First-principles data

[DFT-PBEsol] Pr2SOTe in F222: volume = 24 Å3/atom
[DFT-PBEsol] Ag4AlIn3Se8 in C2: volume = 26 Å3/atom
[HSE06+D3] Pt3PdS8 in R-3m: volume = 20 Å3/atom
[PET-OMat-S+D3(BJ) (machine-learned potential)] CaHfIrGa in F-43m: volume = 17 Å3/atom
[DFT-r2SCAN] Zr8Bi in I4/mmm: volume = 23 Å3/atom
[PET-MAD-S 1.6 (machine-learned potential)] Ba2AuCuAs2 in P-6m2: volume = 26 Å3/atom
[DFT-PBEsol] Ca3Ga4Si2 in C2/m: volume = 21 Å3/atom
[DFT-PBEsol] MnPt4CoNi3 in Imm2: volume = 13 Å3/atom
[DFT-PBEsol] Co3IrSb4P4 in P1: volume = 17 Å3/atom
[MACE-MPA-0 (machine-learned potential)] Ni6SnTeSe in I4mm: volume = 15 Å3/atom
[DFT-PBEsol] Rh3Mg2Ga in P4/mmm: volume = 14 Å3/atom
[DFT-HSE06] Ti2Co in I4/mmm: volume = 15 Å3/atom [experimental value: Ti2Co (Fd-3m): volume = 12.70 Å³/atom (diffraction)]
[rVV10] SiP in R3m: volume = 21 Å3/atom [experimental value: SiP (Cmc21): volume = 20.64 Å³/atom (293 K, diffraction)]
[DFT-r2SCAN] In3Al4P2As5 in Cm: volume = 24 Å3/atom
[DFT-PBEsol] Au2Ag3 in Fdd2: volume = 17 Å3/atom
[N12] BaMgAg in I4/mmm: volume = 32 Å3/atom
[DFT-r2SCAN] Ba4Pd4Li3AgZn4 in R3m: volume = 25 Å3/atom
[DFT-r2SCAN] Cs2PtF6 in P-3m1: volume = 19 Å3/atom
[DFT-PBEsol] Cu2Pd5 in C2/m: volume = 14 Å3/atom
[DFT-PBEsol] NbAuAl in I4mm: volume = 16 Å3/atom
[MACE-MPA-0 (machine-learned potential)] MoRh2Co in Amm2: volume = 14 Å3/atom
[DFT-r2SCAN] Sr2SiO4 in P2_1/m: volume = 15 Å3/atom
[DFT-PBEsol] HfNb3Pt4Ge4 in Pm: volume = 16 Å3/atom
[DFT-PBEsol] ordered Sr0.5Ca1.5Zn in P4mm: volume = 30 Å3/atom